Mn4NiC2As (P-6m2), biaxial ε∥ = -0.8%, (11-20) plane | GGA-PBEsol | average volume per atom: 10 Å3/atom
CuZnO2 (P3m1), +2% axial strain in the [1-100] direction | GGA-PBEsol (remark: doubtful) | longitudinal stress in uniaxial tension (+) or compression (−): 1.979 GPa
chalcostibite CuSbS2 (Pnma), at 3 GPa | HSE | average volume per atom: 20 Å3/atom; vs experimental value: CuSbS2 (Pnma) at ambient pressure: volume = 20.70 Å³/atom (diffraction)
ordered Ba0.25Sr0.75O (Pm-3m) | GGA-PBEsol | average volume per atom: 18 Å3/atom
zirconium(II) chloride (ZrCl2) (Fmm2) | optB88-vdW | calculated Eg^dir: 1.407 eV
potassium tetrafluoroaurate(III) (KAuF4) (P4/mmm) | HSE | calculated E_gap: 0.0 eV
InGa2BSb4 (P-4m2) | r²SCAN | calculated density: 5.688 g/cc | average nearest-neighbor distance: 2.574 angstrom | unit-cell edge length a: 4.231 angstrom | unit-cell edge length c: 12.26 angstrom | average nearest-neighbor distance at the 4-coordinate Sb site: 2.618 angstrom
HfZr2TiN4 (Pmm2) | MACE-MPA-0 (machine-learned potential) | total-energy difference E − E(ordered Pmmm): -13.16 meV atom⁻¹
Ru6Rh6CuNi3 (Fmm2) | LDA | electronic DOS in a window of about ±0.4 eV centered on the Fermi energy: 1.333 states/eV per atom
B2 IrAl, biaxial ε∥ = +0.75%, (111) plane | SCAN+rVV10 | average volume per atom: 13 Å3/atom
distorted 1T-niobium(IV) telluride | OFR2 (remark: doubtful: it includes the strain energy of another functional's geometry) | enthalpy of formation: -0.5 eV atom⁻¹
CaAuSb (P63mc), biaxial ε∥ = +1.6%, (10-10) plane | HSE | calculated E_gap: 0.0 eV
MnRu5 (Amm2), in the MnFe5 lattice | GGA-PBEsol | average nearest-neighbor distance: 2.376 angstrom | average nearest-neighbor distance at the 12-coordinate Ru site: 2.414 angstrom
BaIrIn2 (Cmcm), under an applied pressure of 1 GPa | GGA-PBEsol | electronic DOS in a window of about ±0.2 eV centered on the Fermi energy: 0.452 states/eV per atom
Sc3PS2 (C2/c) | GGA-PBEsol | electronic DOS in a window of about ±0.4 eV centered on the Fermi energy: 0.407 states/eV per atom
LaCoAlGa (Cmc21), in the YCoAlGa lattice | r²SCAN | electronic DOS in a window of about ±0.2 eV centered on the Fermi energy: 0.570 states/eV per atom
Ga5C3N (P63mc), in the Al5C3N lattice | HSE | calculated E_gap: 1.5 eV
Cr3Co (Pm-3n) | GGA-PBEsol | net magnetic moment μ: 0.3 μ_B/atom
diantimony trioxide (Sb2O3) (Pccn), -2.25% strain along [001], no Poisson relaxation | PET-MAD-S 1.6 (machine-learned potential) | strain energy Es: 2.839 meV atom⁻¹ | longitudinal stress in uniaxial tension (+) or compression (−): -2.410 GPa
Ti2RuRhCo2Al2 (P-4m2) | PET-OMat-S (machine-learned potential) | shear modulus (VRH average): 90.57 GPa | VRH Young's modulus: 234.8 GPa | elastic stiffness constant C11: 322.6 GPa | elastic stiffness constant C12: 106.4 GPa | elastic stiffness constant C13: 146.6 GPa | elastic stiffness constant C33: 284.1 GPa
PtCo3Al4 (P4/mmm) | r²SCAN | bulk modulus K: 202 GPa
rhombohedral elemental selenium (R-3) | DD-r²SCANH | calculated E_gap: 2.3 eV; vs experimental value: band gap = 1.9 eV (rhombohedral (Se6 rings))
LaAu2Li2 (I4/mmm), biaxial ε∥ = -0.8%, (001) plane | TM | electronic DOS in a window of about ±0.2 eV centered on the Fermi energy: 0.471 states/eV per atom | strain energy Es: 0.853 meV atom⁻¹ | average in-plane stress (tensile positive): -0.710 GPa
Sb6SeS5 (P1), under an applied pressure of 1 GPa | r²SCAN+D3(BJ) | longest Se–neighbour distance in the first coordination sphere: 3.045 angstrom | volumetric strain: -3.767 %
In2Ga2Te3S (Cmmm) | vdW-DF2 (remark: doubtful: it includes the strain energy of another functional's geometry) | enthalpy of formation: -0.4 eV atom⁻¹
CdSn2Zn3O6 (P4mm) | HSE | calculated Eg^dir: 1.958 eV
WNi7 (Fm-3m) | MEAM (force field) | bulk modulus K: 257 GPa
Sc2Co4SnGe (P4/nmm) | PET-OMat-S (machine-learned potential) | average volume per atom: 14 Å3/atom
zinc nitride fluoride (Zn2NF) (I41/amd) | r²SCANh | calculated Eg^dir: 1.643 eV
C8H8O2Se2 (P-1) | HSE06+D3 | calculated E_gap: 1.8 eV
copper germanium telluride (Cu2GeTe3) (Cm), Imm2 ordered phase | MS1 | electronic DOS in a window of about ±0.4 eV centered on the Fermi energy: 0.207 states/eV per atom
Nb2MnFeIr2Al2 (P-4m2), (001) plane strained biaxially by +1.5%, remaining dimensions unchanged | LDA | net magnetic moment μ: 0.1 μ_B/atom